DFT results

| compound | symmetry | system | method | remark | calculated energy gap [eV] | experiment |
|---|---|---|---|---|---|---|
| La2ZnSb4 | P-4m2, No. 115 | lattice fixed to that of Y2ZnSb4 | WC | - | 0.00 | - |
| 2H-SrNiO3 | - | +3% axial strain in the [1-100] direction | HSE06 | - | 3.13 | - |
| Hf3SiO | Cmcm, No. 63 | sheared by +4.5% between the [100] and [010] axes | r2SCAN | - | 0.00 | - |
| Ru7Co | Fm-3m, No. 225 | - | PBEsol+DMFT | - | 0.00 | - |
| Sc4GaC2Bi | P-6m2, No. 187 | - | HSE06 | - | 0.00 | - |
| C5H5BO4 | P21/c, No. 14 | (001)-plane biaxial strain: -1.2% | vdW-DF | - | 2.48 | - |
| CH3SiNO | Pnma | on the lattice of CH3GeNO | PBEsol | - | 5.77 | - |
| Ge3SeTe2 | Pmmn, No. 59 | -2.4% axial strain in the [100] direction | HSE06 | - | 0.31 | - |
| Zr2Nb3CrN6 | P3m1, No. 156 | - | OFR2 | - | 0.00 | - |
| AlSBr | C2/m, No. 12 | - | rev-vdW-DF2 | - | 3.12 | - |
| Zn4Sn3SiP8 | C2, No. 5 | - | HSE12s | - | 1.97 | - |
| N | C2/m, No. 12 | pressurized to 2 GPa | HSE06+D3 | - | 9.02 | N2 (Pa-3): optical gap 8.5 eV (film, 6 K, VUV absorption) |
| As8Te3 | R-3m, No. 166 | (0001)-plane biaxial strain: -4.5% | r2SCAN | - | 0.00 | - |
| Hf4ZnGaN2 | P-6m2, No. 187 | +3% axial strain in the [11-20] direction | LDA | - | 0.00 | - |
| Ge2Sn3C3 | Pm, No. 6 | +0.75% axial strain in the [100] direction | PBEsol | - | 0.00 | - |
| Sb2Se2Te | R-3m, No. 166 | uniaxial [11-20] strain of +2%, laterally clamped | r²SCAN+D3(BJ) | - | 0.51 | - |
| Cd5ZnSSe5 | P3m1, No. 156 | -3% equibiaxial strain in (0001), other strain components zero | TM | - | 0.79 | - |
| Fe3Al | I4/mmm, No. 139 | without spin polarization | OFR2 | - | 0.00 | Fe3Al (Fm-3m): band gap 0 eV (metallic, no gap) |
| Eu2SiN2O2 | P-3m1, No. 164 | pressurized to 2 GPa | HSE06 | doubtful | 1.49 | - |
| C3H9ClSn | P21/m, No. 11 | - | HSE06+D3 | - | 6.05 | - |
| La6GeBi2 | Amm2 | - | LDA (VWN) | - | 0.00 | - |
| Sr2Ca2Sb2S | I4/mmm | - | BEEF-vdW | - | 0.98 | - |
| Si2CN4 | Aea2, No. 41 | uniaxial [010] strain of +1%, laterally clamped | r²SCAN+rVV10 | - | 4.89 | - |
| NbSn2Se6 | C2/m, No. 12 | pressurized to 0.5 GPa | TM | - | 0.00 | - |
| Zn5HgSe3Te3 | P3m1 | at 0.5 GPa | HSE12 | - | 1.54 | - |
| Sn4H6Cl10Si4 | P-1, No. 2 | - | HLE17 | - | 3.56 | - |
| MgLaPt | C2/m, No. 12 | pressurized to 2 GPa | HSE06 | - | 0.00 | - |
| antiperovskite Ca3SnO | Pm-3m | -0.75% biaxial strain in the (110) plane | PBEsol | - | 0.00 | - |
| zinc blende SiGe | - | -3.6% axial strain in the [001] direction | MGGAC | - | 0.67 | Si0.5Ge0.5 (alloy, amorphous): optical gap 1.45 eV (film, hydrogenated a-Si,Ge:H, about 50 at.% Ge, glow discharge, Tauc plot) |
| Mo2SSe3 | P-1, No. 2 | - | HSE06 | - | 0.00 | - |
| NiIr2Cu3 | Pmmm, No. 47 | - | r2SCAN | - | 0.00 | - |
| SnSc2Se2Te2 | P1, No. 1 | - | LC-ωPBE | - | 4.49 | - |